Q: What does r²SCAN give for FePd15Cu4 [P4/mmm]?
A: The heat of formation is -0.08 eV atom⁻¹.

Q: What does HSEsol give for In2SnSe [I-42d]?
A: The computed band gap E_g is 0.16 eV.

Q: What does HSE give for monoclinic gadolinium niobate?
A: The computed band gap E_g is 5.24 eV.
Experiment gives it a band gap of 4.93 eV (monoclinic fergusonite, powder, UV-vis diffuse reflectance).

Q: What does HSE give for Er2(SO4)3 [Pbcn]?
A: The optical dielectric constant is 2.31, the lowest zone-center optical phonon frequency is 37 cm-1 and the highest phonon frequency at Γ with the non-analytical term correction is 1306 cm-1.

Task: estimate the the Bethe-Salpeter equation for an X-ray absorption spectrum (on r2SCAN's bands) result for KSbS2 [C2/c].
Answer: Bethe–Salpeter S 1s photoabsorption cross section at the lowest-energy peak 0.25 Mb

Q: What does linear response in r2SCAN give for LaMgCu [P-62m]?
A: The total EPC strength is 0.79.

Q: What does r²SCAN give for ZrSnO4 [Cmmm]?
A: The heat of formation is -2.76 eV atom⁻¹.

Q: What does r²SCAN give for a (210) slab of Au4(SO4)Te [P213]?
A: The surface energy per unit area is 0.14 J/m^2.